Calculated properties

- MgHg<sub>2</sub>Zn<sub>2</sub>Te<sub>5</sub> in Imm2, no. 44: r2SCAN lowest optical phonon at the zone centre (negative if imaginary) 15.32 cm⁻¹
- Ti<sub>2</sub>Zn<sub>2</sub>Sn in Cmmm, no. 65: HSE03 lowest optical phonon at the zone centre (negative if imaginary) 86.37 cm⁻¹
- ZnHfN2 in I-42d: PET-MAD-S 1.6 (machine-learned potential) lowest optical phonon at the zone centre (negative if imaginary) 136.9 cm⁻¹
- MgLa<sub>2</sub>Y in P4mm, no. 99, (001) in-plane biaxial strain of +1.6%: r2SCAN lowest optical phonon at the zone centre (negative if imaginary) 60.98 cm⁻¹
- CaSc<sub>2</sub>Cu<sub>3</sub> in P4/mmm, no. 123: r2SCAN lowest optical phonon at the zone centre (negative if imaginary) 78.51 cm⁻¹
- wurtzite ZnTe in P63mc: r2SCAN lowest optical phonon at the zone centre (negative if imaginary) 42.68 cm⁻¹, mean lattice thermal conductivity at 300 K 16.83 W/(m K), lattice thermal conductivity across the c axis at 300 K 16.67 W/(m K), lattice thermal conductivity along the c axis at 300 K 17.16 W/(m K), mean lattice thermal conductivity at 300 K with a single isotope of each element 17.45 W/(m K); vs expt.: ZnTe (F-43m): thermal conductivity = 18 W/(m K) (300 K); ZnTe (cubic, F-43m): thermal conductivity = 0.18 W/(cm K) (300 K)
- Li2LaInO4 in I-42m: r²SCAN+D3(BJ)-ATM lowest optical phonon at the zone centre (negative if imaginary) 158.0 cm⁻¹, mean electronic relative permittivity 4.017, long-wavelength refractive index (mean over directions) 2.004, birefringence (extraordinary less ordinary index) 0.014
- Ru2GeO in R3m: MACE-MPA-0 (machine-learned potential) lowest optical phonon at the zone centre (negative if imaginary) 52.55 cm⁻¹
- CaSn2N2 in R-3m: SevenNet-l3i5+D3(BJ) (machine-learned potential) (remark: doubtful: it relaxed to a cell whose proportions differ from the given one's by over 8%) lowest optical phonon at the zone centre (negative if imaginary) 61.68 cm⁻¹
- MnBeZn<sub>2</sub>O<sub>4</sub> in I-42m, no. 121: CAM-B3LYP lowest optical phonon at the zone centre (negative if imaginary) 164.6 cm⁻¹
- Y2S2Te in Immm: r2SCAN lowest optical phonon at the zone centre (negative if imaginary) 40.58 cm⁻¹
- BeHg<sub>2</sub>Zn<sub>2</sub>Se<sub>5</sub> in I-4m2, no. 119, ε_[100] = -2.4%, uniaxial: HSE06 lowest optical phonon at the zone centre (negative if imaginary) 25.79 cm⁻¹
- Lu<sub>2</sub>RuNi<sub>3</sub> in R-3m, no. 166: r2SCAN lowest optical phonon at the zone centre (negative if imaginary) 97.57 cm⁻¹
- TiGe<sub>3</sub>C<sub>4</sub> in R3m, no. 160: PBEsol lowest optical phonon at the zone centre (negative if imaginary) 97.93 cm⁻¹, mean electronic relative permittivity 10.74, long-wavelength refractive index (mean over directions) 3.277
- chalcopyrite CdSnAs<sub>2</sub> in I-42d, no. 122, (110)-plane biaxial strain: +1.6%, cell clamped out of plane: LDA lowest optical phonon at the zone centre (negative if imaginary) 47.50 cm⁻¹
- two-layer pseudowollastonite (CaSiO3) in C2/c, +1% biaxial strain in the (001) plane: r2SCAN lowest optical phonon at the zone centre (negative if imaginary) 69.16 cm⁻¹, mean electronic relative permittivity 2.704, long-wavelength refractive index (mean over directions) 1.644; vs expt.: unstrained CaSiO3 (α, pseudowollastonite, C2/c): refractive index = 1.615